Q: What does HSE06@PBE give for rhombohedral F2 Lu1 Se2 Y1 (R-3m) (-0.8% biaxial strain in the (0001) plane)?
A: The calculated smallest direct gap is 3.721 eV.

Q: What does GGA-PBEsol give for hexagonal Be2 Cl1 N2 Y1 (P-6m2) (+1.6% biaxial strain in the (0001) plane)?
A: The calculated smallest direct gap is 1.779 eV.

Task: estimate the LDA result for monoclinic Al1 N8 Sc7 (Cm) (on the lattice of In7AlN8).
Answer: calculated smallest direct gap 2.788 eV

Q: What does GW (G₀W₀@PBE) give for wurtzite AlP (P63mc)?
A: The calculated smallest direct gap is 3.449 eV.
In the lab, AlP (F-43m) shows a smallest direct gap of 3.6 eV (298 K, at zone centre).

Task: estimate the r²SCAN result for cubic Ag1 Br6 K2 Sb1 (Fm-3m) (at 3 GPa).
Answer: calculated smallest direct gap 2.179 eV

Task: estimate the PBE0 result for Hf2ZrSe6 (P-3m1) (-1.2% biaxial strain in the (0001) plane).
Answer: calculated smallest direct gap 2.438 eV

Q: What does HSE06@PBE give for rhombohedral Ca1 S1 Sr1 Te1 (R3m) (+2% uniaxial strain along [0001])?
A: The calculated smallest direct gap is 3.089 eV.

Task: estimate the GGA-PBEsol result for trigonal Ga1 In1 N2 (P3m1).
Answer: calculated smallest direct gap 0.227 eV
When In0.5Ga0.5N (alloy, wurtzite, P63mc) is measured, the band gap is 1.75 eV (film, 295 K, optical absorption).

Task: estimate the GGA-PBE result for alpha-quartz SiO2.
Answer: calculated smallest direct gap 6.389 eV
In the lab, SiO2 (P42/mnm) shows an optical gap of 8.75 eV (single crystal, 290 K, optical absorption threshold).

Q: What does HSE06 give for tetragonal Cd1 Fe2 O4 (I41/amd) (+4.5% shear strain between [110] and [001])?
A: The calculated smallest direct gap is 2.982 eV and the largest spin moment on one atom is 4.214 μB.
Experimentally, Cd1 Fe2 O4 (alloy, Fd-3m) has a smallest direct gap of 2.1 eV (film, 130 nm, optical absorption).

Q: What does HSE06 give for hexagonal S2 W1 (P63/mmc)?
A: The calculated smallest direct gap is 2.346 eV.
Experimentally, it has a smallest direct gap of 1.97 eV (spectroscopic ellipsometry).

Q: What does GGA-PBE give for tetragonal Mg1 O4 Zn3 (I-42m) (+1.5% biaxial strain in the (001) plane, other dimensions held)?
A: The calculated smallest direct gap is 1.197 eV.
When Mg0.25Zn0.75O (alloy, wurtzite, P63mc) is measured, the band gap is 3.8 eV (film, 300 K, optical absorption).